DFT results

r²SCAN+rVV10 gives GdPtZn$_2$Ga$_2$ in No. 63 a volume per atom of 17.6 Å^3/atom. DFT (PBE) gives NaMn$_2$F$_6$ in No. 163 a volume per atom of 12.7 Å^3/atom. r²SCAN+rVV10 gives MgMn$_2$Ni$_6$ in No. 69 a volume per atom of 11.7 Å^3/atom. r2SCAN meta-GGA predicts that NbNiGe in Pnma has a volume per atom of 14.1 Å^3/atom. r2SCAN meta-GGA predicts that U$_3$N$_2$S in No. 164 has a volume per atom of 16.8 Å^3/atom. r²SCAN+rVV10 gives antimony trifluoride in No. 40 a volume per atom of 15.5 Å^3/atom. Experimentally, it has a volume of 16.76 Å³/atom (diffraction). DFT (PBE) gives PdGa in Pm-3m a volume per atom of 15.1 Å^3/atom. As measured, PdGa (P213) has a volume of 14.68 Å³/atom (295 K, diffraction). r2SCAN meta-GGA predicts that EuPdGe in No. 14 has a volume per atom of 21.9 Å^3/atom. As measured, it has a volume of 22.18 Å³/atom (diffraction). DFT (PBE) gives YRhP in No. 189 a volume per atom of 17.2 Å^3/atom. r2SCAN meta-GGA gives Hf2TiNbGe2 in P42/mmc a volume per atom of 17.9 Å^3/atom. r2SCAN meta-GGA gives Lu$_4$Zr$_3$O$_{12}$ in No. 2 a volume per atom of 12.7 Å^3/atom. r2SCAN meta-GGA predicts that Tc$_2$Al$_5$ in No. 127 has a volume per atom of 15.4 Å^3/atom. r2SCAN meta-GGA predicts that LiCrGeO$_4$ in No. 74 has a volume per atom of 9.5 Å^3/atom. r2SCAN meta-GGA predicts that Mg2MnH7 in Cmcm has a volume per atom of 7.2 Å^3/atom. r2SCAN meta-GGA predicts that YZrAs$_4$ in No. 11 has a volume per atom of 20.5 Å^3/atom. r2SCAN meta-GGA gives CaGa$_2$ in No. 74 a volume per atom of 20.9 Å^3/atom. DFT (PBEsol) predicts that Fe$_5$Si$_3$C in No. 193 has a volume per atom of 10.2 Å^3/atom. r²SCANh gives CsAs$_3$O$_4$Cl$_2$ in No. 5 a volume per atom of 22.3 Å^3/atom. DFT (PBE) gives MgCrO4 in F-43m (no spin) a volume per atom of 24.0 Å^3/atom. When MgCrO4 (Cmcm) is measured, the volume is 11.78 Å³/atom (diffraction). r²SCAN+rVV10 predicts that CrOF$_2$ in No. 9 has a volume per atom of 10.6 Å^3/atom. r2SCAN meta-GGA predicts that Ti2HO in P-3m1 has a volume per atom of 9.3 Å^3/atom. r²SCANh gives Li$_3$BiO$_4$ in No. 136 a volume per atom of 9.9 Å^3/atom. r²SCAN+D4 gives germane in No. 139 a volume per atom of 9.2 Å^3/atom. DFT (PBE) gives Nb3C2 in R-3m (no spin) a volume per atom of 13.0 Å^3/atom.